{"compound": "monoclinic Cd4S2SeTe", "space_group": "Pm, #6", "system": "at 0.5 GPa", "method": "HSE06@PBE", "calculated smallest direct gap [eV]": 1.080}
{"compound": "wurtzite aluminium nitride", "space_group": "P63mc, #186", "system": "+3.6% biaxial strain in the (0001) plane", "method": "GW (G0W0@PBE)", "calculated smallest direct gap [eV]": 5.015, "lab value": "unstrained AlN (wurtzite, P63mc): band gap 6.28 eV (300 K)"}
{"compound": "rhombohedral InGaPAs", "space_group": "R3m, #160", "system": "+3.6% biaxial strain in the (0001) plane", "method": "rSCAN", "calculated smallest direct gap [eV]": 0.324}
{"compound": "cubic perovskite lead metastannate", "method": "MS2", "calculated smallest direct gap [eV]": 3.075, "lab value": "PbSnO3 (Fd-3m): band gap 2.8 eV (powder, UV-vis diffuse reflectance)"}
{"compound": "rhombohedral Ru4Ge3Si", "space_group": "R3, #146", "system": "-1.5% biaxial strain in the (0001) plane, other dimensions held", "method": "rev-vdW-DF2", "remark": "doubtful: the gap is so narrow that the bands may be crossed or inverted", "calculated smallest direct gap [eV]": 0.252}
{"compound": "wurtzite gallium(III) nitride", "space_group": "P63mc, #186", "method": "HSE06@PBE", "calculated smallest direct gap [eV]": 3.148, "lab value": "band gap 3.51 eV (wurtzite, 2 K)"}
{"compound": "orthorhombic In2BSbAs2", "space_group": "Imm2, #44", "method": "HSE06 hybrid DFT", "calculated smallest direct gap [eV]": 0.873}
{"compound": "chalcopyrite magnesium silicon nitride", "system": "-0.5% uniaxial strain along [001]", "method": "HSE06@PBE", "calculated smallest direct gap [eV]": 4.978, "lab value": "MgSiN2 (Pna21): smallest direct gap 6.35 eV (film, optical transmittance)"}
{"compound": "orthorhombic Te2Ta2O9", "space_group": "Fdd2, #43", "method": "PBE0", "calculated smallest direct gap [eV]": 5.061}
{"compound": "cubic CaRh2O4", "space_group": "Fd-3m, #227", "method": "HSE06@PBE", "calculated smallest direct gap [eV]": 3.046}
{"compound": "KBe2BO3F2", "space_group": "R32", "system": "+0.8% uniaxial strain along [11-20]", "method": "HSE06@PBE", "calculated smallest direct gap [eV]": 8.032, "lab value": "unstrained KBe2BO3F2 (R32): optical gap 8.43 eV (UV absorption edge)"}
{"compound": "monoclinic Mg2GeSiN4", "space_group": "Pc, #7", "system": "+4.5% shear strain between [100] and [010]", "method": "GLLB-SC", "calculated smallest direct gap [eV]": 5.835}